Relaxed structures from a DFT study of Co on Hf's site in HfO2 (Pca21)

They can include metastable forms and reference structures, such as a clean host or a free molecule. Learned potentials proposed many of the starting structures, and made any amorphous part.

A periodic cell (CoHf31O64, charge -1, net moment 2 μB), relaxed in DD-RSH-CAM:
96
Lattice="10.4923 0 0 5.2462 -10.0601 0 5.2462 0 -10.1175" pbc="T T T"
Hf 18.551 -6.261 -10.069
Hf 13.263 -6.212 -10.089
Hf 10.658 -3.851 -10.103
Hf 15.915 -3.868 -10.109
Co 10.781 -8.746 -9.905
O 14.517 -9.876 -8.87
O 19.814 -9.788 -8.949
O 11.91 -0.168 -8.876
O 6.621 -0.071 -8.91
O 11.917 -5.185 -8.832
O 17.16 -5.21 -8.839
O 9.287 -4.82 -8.834
O 14.533 -4.838 -8.836
O 16.455 -7.873 -8.325
O 8.569 -7.16 -8.251
O 13.841 -7.191 -8.303
O 5.968 -2.816 -8.336
O 11.213 -2.835 -8.331
O 8.557 -2.146 -8.306
O 13.834 -2.129 -8.312
O 11.232 -7.827 -8.131
Hf 5.082 -1.109 -7.651
Hf 12.943 -8.856 -7.57
Hf 18.208 -8.877 -7.616
Hf 15.579 -6.197 -7.568
Hf 7.697 -3.839 -7.574
Hf 12.957 -3.827 -7.568
Hf 10.317 -1.163 -7.601
Hf 10.32 -6.169 -7.535
O 9.097 -9.863 -6.364
O 6.472 -0.183 -6.351
O 11.72 -0.179 -6.358
O 14.345 -9.875 -6.344
O 6.442 -5.195 -6.308
O 11.705 -5.188 -6.297
O 9.059 -4.838 -6.292
O 14.318 -4.842 -6.305
O 7.168 -7.883 -5.802
O 15.039 -7.201 -5.782
O 7.155 -2.853 -5.781
O 12.402 -2.842 -5.786
O 4.543 -2.165 -5.813
O 9.792 -2.179 -5.814
O 12.446 -7.906 -5.709
O 9.794 -7.182 -5.723
Hf 10.674 -8.883 -5.057
Hf 15.921 -8.899 -5.076
Hf 8.056 -1.178 -5.065
Hf 13.306 -1.169 -5.074
Hf 8.032 -6.218 -5.023
Hf 13.305 -6.204 -5.017
Hf 5.408 -3.839 -5.039
Hf 10.662 -3.839 -5.016
O 9.283 -9.893 -3.814
O 14.541 -9.885 -3.838
O 6.67 -5.213 -3.77
O 11.925 -5.214 -3.777
O 9.3 -4.875 -3.775
O 14.558 -4.877 -3.763
O 6.662 -0.198 -3.809
O 11.91 -0.173 -3.839
O 5.956 -7.896 -3.272
O 5.959 -2.855 -3.253
O 3.336 -2.202 -3.284
O 8.6 -2.226 -3.319
O 11.181 -7.901 -3.247
O 8.548 -7.22 -3.213
O 13.834 -7.216 -3.216
O 11.215 -2.866 -3.236
Hf 7.642 -8.923 -2.488
Hf 12.944 -8.911 -2.53
Hf 5.092 -6.262 -2.469
Hf 10.309 -6.229 -2.507
Hf 7.707 -3.854 -2.517
Hf 12.951 -3.871 -2.498
Hf 5.064 -1.179 -2.533
Hf 10.321 -1.154 -2.495
O 14.196 -10.036 -1.395
O 9.076 -9.877 -1.272
O 11.685 -5.235 -1.254
O 1.278 -0.286 -1.324
O 6.396 -0.176 -1.273
O 6.447 -5.22 -1.239
O 3.83 -4.935 -1.238
O 9.056 -4.869 -1.249
O 4.501 -2.201 -0.752
O 7.087 -7.921 -0.651
O 12.398 -7.898 -0.724
O 9.743 -7.22 -0.716
O 1.933 -2.902 -0.703
O 7.144 -2.843 -0.744
O 9.778 -2.219 -0.733
O 4.582 -7.311 -0.625
Hf 10.647 -8.892 -0.002
Hf 2.75 -1.153 -0.023
Hf 8.046 -1.157 -0.021

A periodic cell (CoHf31O64, charge -1, net moment 4 μB), relaxed in DD-RSH-CAM with forces of up to 0.27 eV/Å left:
96
Lattice="10.4923 0 0 5.2462 -10.0601 0 5.2462 0 -10.1175" pbc="T T T"
Hf 15.892 -8.889 -10.116
Hf 18.547 -6.255 -10.077
Hf 13.275 -6.209 -10.098
Hf 15.914 -3.867 -10.107
Hf 10.658 -3.847 -10.105
Co 10.771 -8.71 -9.915
O 14.52 -9.876 -8.864
O 19.785 -9.828 -8.916
O 11.9 -0.175 -8.869
O 6.645 -0.095 -8.88
O 11.916 -5.194 -8.835
O 17.164 -5.211 -8.841
O 9.29 -4.833 -8.838
O 14.541 -4.84 -8.832
O 16.457 -7.878 -8.322
O 8.575 -7.174 -8.264
O 13.836 -7.196 -8.303
O 5.971 -2.82 -8.335
O 11.211 -2.843 -8.327
O 8.564 -2.155 -8.309
O 13.835 -2.154 -8.308
O 11.208 -7.852 -8.211
Hf 12.95 -8.873 -7.576
Hf 18.21 -8.89 -7.612
Hf 15.58 -6.205 -7.569
Hf 7.699 -3.841 -7.576
Hf 12.956 -3.836 -7.567
Hf 10.319 -1.169 -7.6
Hf 5.076 -1.12 -7.637
Hf 10.32 -6.172 -7.545
O 9.094 -9.865 -6.347
O 14.34 -9.878 -6.342
O 6.443 -5.199 -6.312
O 11.701 -5.193 -6.301
O 9.065 -4.846 -6.304
O 14.317 -4.849 -6.304
O 6.466 -0.181 -6.339
O 11.718 -0.183 -6.348
O 7.168 -7.883 -5.799
O 15.034 -7.207 -5.781
O 7.157 -2.855 -5.784
O 12.404 -2.845 -5.781
O 4.542 -2.168 -5.805
O 9.79 -2.18 -5.812
O 12.426 -7.895 -5.743
O 9.794 -7.19 -5.744
Hf 15.924 -8.899 -5.071
Hf 8.055 -1.18 -5.059
Hf 13.302 -1.169 -5.064
Hf 10.668 -8.887 -5.049
Hf 8.036 -6.218 -5.028
Hf 13.299 -6.208 -5.023
Hf 5.412 -3.841 -5.041
Hf 10.663 -3.837 -5.019
O 9.287 -9.895 -3.805
O 14.541 -9.883 -3.832
O 6.674 -5.207 -3.779
O 11.924 -5.211 -3.779
O 9.302 -4.87 -3.781
O 14.555 -4.875 -3.77
O 6.666 -0.196 -3.804
O 11.911 -0.173 -3.82
O 5.958 -7.884 -3.275
O 11.189 -7.894 -3.253
O 5.956 -2.853 -3.253
O 3.335 -2.2 -3.277
O 8.598 -2.22 -3.31
O 8.562 -7.216 -3.227
O 13.833 -7.215 -3.222
O 11.213 -2.859 -3.236
Hf 7.651 -8.901 -2.481
Hf 12.942 -8.912 -2.525
Hf 5.089 -6.248 -2.483
Hf 10.315 -6.224 -2.51
Hf 7.706 -3.852 -2.519
Hf 12.95 -3.868 -2.497
Hf 5.064 -1.178 -2.524
Hf 10.32 -1.146 -2.485
O 14.19 -10.032 -1.384
O 9.065 -9.881 -1.269
O 11.693 -5.228 -1.255
O 9.062 -4.862 -1.255
O 1.234 -0.228 -1.286
O 6.394 -0.171 -1.269
O 6.442 -5.218 -1.244
O 3.829 -4.923 -1.242
O 7.156 -7.889 -0.685
O 12.404 -7.898 -0.722
O 9.774 -7.205 -0.714
O 1.924 -2.882 -0.712
O 7.142 -2.846 -0.743
O 4.501 -2.197 -0.745
O 9.774 -2.219 -0.729
O 4.575 -7.32 -0.648
Hf 8.044 -1.159 -0.008
Hf 2.743 -1.146 -0.011

A periodic cell (CoHf31O64, charge +1, net moment 4 μB), relaxed in DD-RSH-CAM with forces of up to 0.15 eV/Å left:
96
Lattice="10.4923 0 0 5.2462 -10.0601 0 5.2462 0 -10.1175" pbc="T T T"
Hf 15.915 -8.878 -10.107
Hf 13.284 -6.192 -10.105
Hf 18.458 -6.173 -10.056
Hf 10.674 -3.865 -10.1
Hf 15.884 -3.844 -10.099
Co 10.792 -8.868 -9.912
O 14.546 -9.876 -8.864
O 19.836 -9.865 -8.907
O 9.285 -4.854 -8.857
O 11.903 -5.224 -8.837
O 17.15 -5.19 -8.829
O 14.53 -4.842 -8.842
O 6.683 -0.279 -8.846
O 11.926 -0.163 -8.84
O 11.216 -7.929 -8.313
O 16.473 -7.851 -8.344
O 8.589 -7.184 -8.302
O 13.845 -7.185 -8.312
O 5.95 -2.855 -8.295
O 11.206 -2.85 -8.326
O 8.598 -2.166 -8.322
O 13.805 -2.175 -8.317
Hf 18.219 -8.866 -7.592
Hf 10.317 -6.201 -7.565
Hf 15.579 -6.19 -7.563
Hf 12.934 -3.853 -7.564
Hf 7.703 -3.83 -7.559
Hf 4.999 -1.198 -7.582
Hf 10.352 -1.165 -7.57
Hf 13.008 -8.823 -7.541
O 6.482 -0.183 -6.43
O 9.07 -9.883 -6.334
O 14.349 -9.872 -6.335
O 6.455 -5.198 -6.31
O 11.699 -5.209 -6.303
O 9.077 -4.859 -6.327
O 14.321 -4.849 -6.316
O 11.711 -0.182 -6.273
O 7.16 -7.872 -5.803
O 12.415 -7.881 -5.793
O 9.78 -7.215 -5.789
O 15.02 -7.211 -5.788
O 7.157 -2.846 -5.782
O 12.4 -2.846 -5.776
O 4.509 -2.16 -5.772
O 9.782 -2.185 -5.81
Hf 10.654 -8.899 -5.074
Hf 5.417 -3.825 -5.058
Hf 8.07 -1.176 -5.067
Hf 15.922 -8.869 -5.034
Hf 8.04 -6.206 -5.049
Hf 13.279 -6.191 -5.04
Hf 10.663 -3.84 -5.025
Hf 13.266 -1.161 -5.007
O 9.292 -9.883 -3.814
O 14.537 -9.879 -3.824
O 6.653 -5.203 -3.787
O 11.918 -5.208 -3.775
O 9.287 -4.864 -3.796
O 14.535 -4.837 -3.803
O 6.659 -0.189 -3.846
O 11.907 -0.173 -3.662
O 5.971 -7.851 -3.279
O 11.197 -7.881 -3.288
O 5.966 -2.847 -3.268
O 8.611 -2.188 -3.286
O 8.57 -7.209 -3.243
O 13.855 -7.206 -3.246
O 11.208 -2.851 -3.236
O 3.335 -2.19 -3.244
Hf 12.942 -8.899 -2.559
Hf 5.098 -6.164 -2.599
Hf 5.074 -1.167 -2.551
Hf 10.321 -6.212 -2.527
Hf 12.935 -3.86 -2.503
Hf 7.709 -3.833 -2.521
Hf 10.296 -1.15 -2.466
Hf 7.674 -8.823 -2.435
O 14.208 -9.979 -1.365
O 9.055 -9.905 -1.276
O 6.416 -5.235 -1.252
O 3.82 -4.964 -1.26
O 9.057 -4.861 -1.266
O 6.402 -0.156 -1.275
O 11.67 -5.213 -1.238
O 1.154 -0.14 -1.023
O 4.534 -2.221 -0.766
O 12.479 -7.87 -0.743
O 7.112 -7.841 -0.69
O 4.571 -7.406 -0.687
O 9.771 -7.231 -0.745
O 1.916 -2.87 -0.721
O 7.151 -2.856 -0.741
O 9.762 -2.202 -0.724
Hf 2.862 -1.231 -0.016
Hf 8.036 -1.151 -0.011

A periodic cell (CoHf31O64, net moment 5 μB), relaxed in DD-RSH-CAM with forces of up to 0.11 eV/Å left:
96
Lattice="10.4923 0 0 5.2462 -10.0601 0 5.2462 0 -10.1175" pbc="T T T"
Hf 15.905 -8.89 -10.101
Hf 13.275 -6.222 -10.089
Hf 10.662 -3.859 -10.099
Hf 15.884 -3.851 -10.095
Hf 8.021 -1.18 -10.105
Hf 18.464 -6.184 -10.045
Co 10.87 -8.936 -9.905
O 14.557 -9.891 -8.86
O 19.84 -9.866 -8.916
O 9.293 -4.861 -8.852
O 11.93 -0.17 -8.852
O 11.918 -5.212 -8.833
O 17.153 -5.198 -8.827
O 14.539 -4.859 -8.833
O 6.708 -0.193 -8.8
O 11.209 -7.897 -8.305
O 16.475 -7.861 -8.339
O 8.582 -7.181 -8.291
O 13.843 -7.218 -8.306
O 5.97 -2.846 -8.316
O 11.221 -2.848 -8.332
O 8.597 -2.183 -8.315
O 13.842 -2.174 -8.316
Hf 12.964 -8.884 -7.554
Hf 18.226 -8.883 -7.605
Hf 10.329 -6.209 -7.559
Hf 15.568 -6.213 -7.555
Hf 7.708 -3.838 -7.557
Hf 12.953 -3.846 -7.566
Hf 5.082 -1.152 -7.606
Hf 10.339 -1.179 -7.58
O 9.082 -9.878 -6.342
O 14.339 -9.889 -6.334
O 6.444 -5.202 -6.309
O 11.695 -5.206 -6.298
O 9.072 -4.862 -6.315
O 14.312 -4.859 -6.308
O 6.457 -0.18 -6.31
O 11.716 -0.184 -6.32
O 7.159 -7.882 -5.813
O 12.402 -7.886 -5.773
O 9.781 -7.215 -5.774
O 15.022 -7.213 -5.777
O 7.156 -2.85 -5.786
O 12.397 -2.848 -5.784
O 4.523 -2.17 -5.794
O 9.782 -2.191 -5.807
Hf 15.921 -8.894 -5.057
Hf 5.41 -3.828 -5.06
Hf 8.051 -1.178 -5.051
Hf 10.653 -8.899 -5.04
Hf 8.041 -6.223 -5.044
Hf 13.273 -6.211 -5.033
Hf 10.661 -3.845 -5.019
Hf 13.283 -1.171 -5.045
O 9.279 -9.895 -3.796
O 14.534 -9.882 -3.827
O 6.656 -5.211 -3.787
O 11.917 -5.214 -3.768
O 9.285 -4.869 -3.786
O 14.539 -4.848 -3.798
O 6.655 -0.201 -3.792
O 11.904 -0.179 -3.763
O 5.965 -7.862 -3.295
O 11.197 -7.887 -3.259
O 5.955 -2.858 -3.259
O 3.326 -2.201 -3.266
O 8.595 -2.21 -3.295
O 8.567 -7.22 -3.241
O 13.853 -7.216 -3.229
O 11.206 -2.858 -3.234
Hf 5.102 -6.181 -2.596
Hf 7.65 -8.877 -2.469
Hf 12.94 -8.911 -2.541
Hf 10.309 -6.221 -2.513
Hf 12.934 -3.861 -2.494
Hf 7.703 -3.844 -2.515
Hf 5.054 -1.185 -2.519
Hf 10.308 -1.143 -2.483
O 14.185 -10.014 -1.375
O 9.037 -9.904 -1.261
O 3.813 -4.983 -1.256
O 9.041 -4.875 -1.254
O 6.384 -0.16 -1.261
O 6.402 -5.245 -1.246
O 11.665 -5.215 -1.233
O 1.155 -0.143 -1.192
O 4.503 -2.226 -0.752
O 7.131 -7.87 -0.696
O 12.486 -7.88 -0.727
O 4.596 -7.438 -0.686
O 9.784 -7.226 -0.725
O 1.908 -2.87 -0.715
O 7.142 -2.854 -0.742
O 9.768 -2.214 -0.734
Hf 8.047 -1.163 -0.001

A periodic cell (CoHf31O64, charge +3, net moment 4 μB), relaxed in HSE06 with forces of up to 0.17 eV/Å left:
96
Lattice="10.4923 0 0 5.2462 -10.0601 0 5.2462 0 -10.1175" pbc="T T T"
Hf 15.948 -8.833 -10.051
Hf 13.341 -6.117 -10.091
Hf 10.685 -3.911 -10.105
Hf 18.387 -6.141 -10.011
Hf 8.13 -1.311 -9.957
Hf 13.234 -1.268 -10.018
Co 10.66 -8.884 -9.629
O 6.713 -0.13 -8.984
O 14.633 -9.914 -8.857
O 14.521 -4.84 -8.854
O 19.806 -9.911 -8.834
O 11.897 -5.245 -8.842
O 17.111 -5.169 -8.813
O 9.243 -4.815 -8.843
O 11.964 -0.153 -8.791
O 16.547 -7.797 -8.374
O 8.685 -7.252 -8.444
O 13.883 -7.235 -8.381
O 6.033 -2.788 -8.374
O 11.251 -2.844 -8.358
O 13.872 -2.222 -8.313
O 8.655 -2.175 -8.194
O 11.248 -7.903 -8.085
Hf 13.017 -8.886 -7.581
Hf 18.253 -8.864 -7.555
Hf 10.328 -6.183 -7.564
Hf 12.941 -3.877 -7.551
Hf 5.095 -1.191 -7.565
Hf 15.568 -6.19 -7.546
Hf 7.703 -3.847 -7.525
Hf 10.412 -1.179 -7.517
O 6.507 -0.202 -6.386
O 9.111 -9.877 -6.312
O 14.379 -9.873 -6.336
O 6.465 -5.199 -6.313
O 11.73 -5.236 -6.303
O 14.337 -4.854 -6.31
O 9.102 -4.837 -6.316
O 11.748 -0.175 -6.243
O 7.17 -7.866 -5.819
O 9.771 -7.2 -5.803
O 15.041 -7.218 -5.802
O 7.15 -2.845 -5.777
O 12.402 -2.843 -5.811
O 4.53 -2.166 -5.798
O 12.474 -7.936 -5.72
O 9.818 -2.16 -5.725
Hf 10.68 -8.888 -5.113
Hf 8.047 -6.193 -5.073
Hf 10.68 -3.87 -5.052
Hf 8.036 -1.143 -5.091
Hf 15.903 -8.883 -5.034
Hf 13.302 -6.224 -5.03
Hf 5.411 -3.825 -5.043
Hf 13.288 -1.186 -5.033
O 14.497 -9.869 -3.802
O 9.271 -9.835 -3.786
O 6.66 -5.201 -3.807
O 11.929 -5.244 -3.764
O 9.288 -4.834 -3.791
O 14.538 -4.837 -3.781
O 6.612 -0.206 -3.824
O 11.9 -0.231 -3.635
O 11.195 -7.856 -3.303
O 6.04 -7.844 -3.341
O 8.603 -7.17 -3.294
O 11.24 -2.913 -3.261
O 3.349 -2.223 -3.296
O 8.555 -2.192 -3.314
O 13.912 -7.224 -3.218
O 5.948 -2.85 -3.237
Hf 7.76 -8.829 -2.642
Hf 12.862 -8.841 -2.612
Hf 5.173 -6.176 -2.615
Hf 10.231 -1.304 -2.622
Hf 10.328 -6.175 -2.544
Hf 7.698 -3.855 -2.536
Hf 12.975 -3.889 -2.515
Hf 5.03 -1.196 -2.517
O 8.704 -10.007 -1.27
O 14.141 -9.964 -1.279
O 6.517 -5.197 -1.292
O 9.106 -4.838 -1.26
O 6.348 -0.122 -1.252
O 15.549 -9.786 -1.227
O 11.672 -5.185 -1.224
O 3.86 -5.1 -1.228
O 12.475 -7.83 -0.774
O 9.642 -7.323 -0.817
O 1.88 -2.782 -0.789
O 9.733 -2.188 -0.778
O 6.883 -7.812 -0.746
O 5.5 -7.362 -0.687
O 7.146 -2.866 -0.739
O 4.528 -2.266 -0.745
Hf 10.645 -3.797 -0.003

A periodic cell (CoHf31O64, charge -4, net moment 1 μB), relaxed in HSE06 with forces of up to 0.13 eV/Å left:
96
Lattice="10.4923 0 0 5.2462 -10.0601 0 5.2462 0 -10.1175" pbc="T T T"
Hf 13.17 -6.275 -10.057
Hf 15.897 -3.902 -10.109
Hf 10.647 -3.834 -10.112
Co 10.987 -7.876 -9.643
O 14.475 -9.87 -8.895
O 17.134 -5.257 -8.86
O 9.245 -4.801 -8.866
O 11.823 -0.219 -8.901
O 19.637 -9.906 -8.847
O 11.932 -5.098 -8.816
O 14.529 -4.872 -8.842
O 6.674 -0.317 -8.789
O 16.408 -7.932 -8.3
O 8.525 -7.169 -8.264
O 5.927 -2.897 -8.29
O 11.2 -2.839 -8.288
O 8.578 -2.193 -8.295
O 13.842 -2.209 -8.326
O 13.766 -7.202 -8.247
Hf 18.209 -8.928 -7.659
O 11.083 -8.078 -7.748
Hf 5.08 -1.098 -7.675
Hf 12.887 -8.946 -7.595
Hf 10.337 -6.214 -7.602
Hf 15.571 -6.221 -7.606
Hf 7.684 -3.871 -7.611
Hf 12.976 -3.835 -7.566
Hf 10.29 -1.171 -7.633
O 14.348 -9.893 -6.362
O 11.745 -0.226 -6.392
O 9.115 -9.856 -6.332
O 6.458 -5.241 -6.331
O 11.733 -5.246 -6.305
O 9.086 -4.832 -6.329
O 14.354 -4.838 -6.325
O 6.484 -0.264 -6.279
O 7.191 -7.915 -5.81
O 15.051 -7.196 -5.795
O 7.182 -2.89 -5.769
O 4.539 -2.183 -5.799
O 9.81 -2.172 -5.78
O 9.806 -7.148 -5.675
O 12.418 -2.881 -5.743
O 12.497 -7.973 -5.621
Hf 10.69 -8.871 -5.088
Hf 15.925 -8.911 -5.13
Hf 8.046 -6.229 -5.058
Hf 13.297 -6.213 -5.059
Hf 5.428 -3.855 -5.064
Hf 8.056 -1.186 -5.055
Hf 13.314 -1.172 -5.079
Hf 10.657 -3.871 -5.044
O 11.878 -0.192 -3.888
O 9.292 -9.9 -3.83
O 14.539 -9.867 -3.848
O 6.687 -5.194 -3.802
O 11.906 -5.227 -3.79
O 9.289 -4.859 -3.789
O 14.535 -4.854 -3.802
O 6.671 -0.201 -3.778
O 5.941 -7.883 -3.38
O 8.568 -7.218 -3.266
O 13.793 -7.186 -3.277
O 5.931 -2.852 -3.259
O 3.313 -2.179 -3.254
O 8.576 -2.217 -3.294
O 11.16 -7.919 -3.206
O 11.178 -2.88 -3.224
Hf 7.629 -8.917 -2.54
Hf 12.961 -8.885 -2.522
Hf 5.071 -6.263 -2.518
Hf 10.28 -6.234 -2.504
Hf 7.696 -3.86 -2.511
Hf 12.928 -3.864 -2.512
Hf 5.073 -1.157 -2.533
Hf 10.32 -1.142 -2.483
O 14.186 -10.054 -1.409
O 1.367 -0.374 -1.4
O 9.098 -9.827 -1.292
O 11.703 -5.256 -1.272
O 6.408 -5.179 -1.263
O 9.044 -4.854 -1.261
O 3.838 -4.806 -1.271
O 6.407 -0.174 -1.278
O 7.151 -7.801 -0.957
O 4.428 -7.25 -0.908
O 12.384 -7.911 -0.696
O 9.762 -7.182 -0.676
O 1.932 -2.932 -0.667
O 7.137 -2.836 -0.739
O 9.796 -2.213 -0.709
O 4.523 -2.146 -0.722
Hf 10.628 -8.894 -0.029
Hf 13.372 -6.252 -0.01
Hf 2.722 -1.135 -0.037
Hf 8.054 -1.139 -0.009

A periodic cell (CoHf31O64, charge -3, net moment 2 μB), relaxed in HSE06 with forces of up to 0.16 eV/Å left:
96
Lattice="10.4923 0 0 5.2462 -10.0601 0 5.2462 0 -10.1175" pbc="T T T"
Hf 15.912 -3.878 -10.108
Co 10.863 -8.361 -9.728
O 14.499 -9.877 -8.885
O 19.667 -9.875 -8.852
O 17.123 -5.241 -8.852
O 9.257 -4.828 -8.873
O 14.508 -4.849 -8.851
O 11.841 -0.22 -8.89
O 11.876 -5.243 -8.836
O 6.665 -0.227 -8.812
O 16.421 -7.919 -8.295
O 8.537 -7.158 -8.253
O 13.782 -7.212 -8.306
O 5.937 -2.869 -8.295
O 11.194 -2.883 -8.298
O 8.578 -2.186 -8.295
O 13.829 -2.195 -8.303
O 11.14 -7.984 -7.769
Hf 5.077 -1.098 -7.662
Hf 12.922 -8.922 -7.575
Hf 18.209 -8.919 -7.649
Hf 10.3 -6.212 -7.558
Hf 15.559 -6.214 -7.602
Hf 7.682 -3.864 -7.604
Hf 12.948 -3.869 -7.592
Hf 10.306 -1.18 -7.627
O 14.359 -9.892 -6.358
O 11.742 -0.212 -6.381
O 9.113 -9.846 -6.332
O 6.449 -5.23 -6.327
O 11.717 -5.235 -6.304
O 9.081 -4.84 -6.327
O 14.335 -4.843 -6.327
O 6.487 -0.246 -6.294
O 7.195 -7.907 -5.792
O 15.05 -7.195 -5.794
O 7.185 -2.889 -5.767
O 12.425 -2.874 -5.766
O 4.553 -2.166 -5.79
O 9.81 -2.175 -5.79
O 9.809 -7.136 -5.654
O 12.514 -7.972 -5.605
Hf 10.692 -8.874 -5.083
Hf 15.934 -8.904 -5.109
Hf 5.418 -3.85 -5.06
Hf 8.055 -1.182 -5.06
Hf 13.313 -1.169 -5.081
Hf 8.031 -6.218 -5.04
Hf 13.305 -6.21 -5.036
Hf 10.668 -3.855 -5.04
O 11.887 -0.179 -3.875
O 9.287 -9.879 -3.821
O 14.536 -9.86 -3.847
O 6.675 -5.194 -3.792
O 11.905 -5.223 -3.788
O 14.536 -4.85 -3.797
O 9.285 -4.839 -3.791
O 6.663 -0.205 -3.787
O 5.945 -7.879 -3.325
O 3.321 -2.168 -3.261
O 8.582 -2.197 -3.29
O 11.167 -7.916 -3.209
O 8.566 -7.196 -3.236
O 13.807 -7.181 -3.225
O 5.94 -2.851 -3.249
O 11.187 -2.864 -3.233
Hf 7.642 -8.905 -2.515
Hf 12.957 -8.902 -2.531
Hf 5.072 -6.247 -2.482
Hf 10.308 -6.22 -2.529
Hf 7.699 -3.844 -2.522
Hf 12.936 -3.846 -2.518
Hf 5.071 -1.151 -2.535
Hf 10.329 -1.125 -2.485
O 14.211 -10.023 -1.396
O 1.374 -0.359 -1.39
O 9.115 -9.821 -1.283
O 6.447 -5.184 -1.261
O 11.715 -5.241 -1.273
O 3.84 -4.779 -1.278
O 9.071 -4.846 -1.269
O 6.422 -0.18 -1.277
O 7.206 -7.828 -0.844
O 4.502 -7.13 -0.761
O 12.417 -7.92 -0.693
O 9.816 -7.161 -0.684
O 1.935 -2.916 -0.669
O 7.153 -2.845 -0.721
O 9.799 -2.202 -0.71
O 4.527 -2.144 -0.721
Hf 10.646 -8.89 -0.02
Hf 7.998 -6.232 -0.009
Hf 13.332 -6.224 -0.018
Hf 5.397 -3.838 -0.009
Hf 2.737 -1.123 -0.028
Hf 8.064 -1.135 -0.007
